* Ag$_2$PbSiO$_4$ [I$\bar{4}$], at 8 gigapascals: HSE lattice constant a 6.041 Å, lattice constant c 5.922 Å, density 7.914 g/cm³, mean distance to the nearest neighbour 1.908 Å, shortest distance from Pb to its first shell of neighbours 2.402 Å, longest distance from Pb to its first shell of neighbours 2.402 Å
* Pd$_5$Si$_2$ [C2/c], at 8 gigapascals: r²SCAN lattice constant a 12.67 Å, lattice constant b 5.837 Å, lattice constant c 5.384 Å, density 9.886 g/cm³, mean distance to the nearest neighbour 2.344 Å, shortest distance from Si to its first shell of neighbours 2.335 Å
* Zr$_2$Hf$_2$S$_7$Se [Cm]: HSE lattice constant a 12.69 Å, lattice constant b 7.438 Å, lattice constant c 7.317 Å, density 4.928 g/cm³, mean distance to the nearest neighbour 2.553 Å, β of the conventional cell 124.7 °
* C10H14N4O3 [P-1], at 2 GPa: rVV10 lattice constant a 4.529 Å, lattice constant b 8.137 Å, lattice constant c 14.44 Å, density 1.532 g/cm³, mean distance to the nearest neighbour 1.103 Å, shortest distance from H to its first shell of neighbours 0.975 Å
* Ti4TaC5 [I4/m], at 10 GPa: r²SCAN lattice constant a 6.812 Å, lattice constant c 4.312 Å, density 7.179 g/cm³, mean distance to the nearest neighbour 2.138 Å, shortest distance from Ti to its first shell of neighbours 2.133 Å, longest distance from Ti to its first shell of neighbours 2.164 Å
* HfCoNiSi3 [R3m]: r²SCAN lattice constant a 3.861 Å, lattice constant c 20.04 Å, density 7.322 g/cm³, mean distance to the nearest neighbour 2.345 Å, shortest distance from Co to its first shell of neighbours 2.332 Å, longest distance from Co to its first shell of neighbours 2.546 Å
* C$_6$H$_{10}$INO$_2$ [P$\bar{1}$]: HSE06+D3 lattice constant a 5.948 Å, lattice constant b 6.669 Å, lattice constant c 11.72 Å, density 2.086 g/cm³, mean distance to the nearest neighbour 1.181 Å [measured: a = 6.165, b = 6.762, c = 11.761 Å (single crystal, 293 K, single-crystal X-ray diffraction, on the paper's own axes)]
* InPS$_3$Se [P1]: HSE lattice constant a 5.791 Å, lattice constant b 5.900 Å, lattice constant c 6.123 Å, density 3.391 g/cm³, mean distance to the nearest neighbour 2.141 Å